{"compound": "cristobalite-type GeO₂", "space_group": "P4₁2₁2", "system": "+0.75% [100] uniaxial strain", "measured": "unstrained GeO2 (P42/mnm): volume 9.23 Å³/atom (diffraction)", "method": "r²SCAN", "volume per atom [A^3/atom]": 14.8}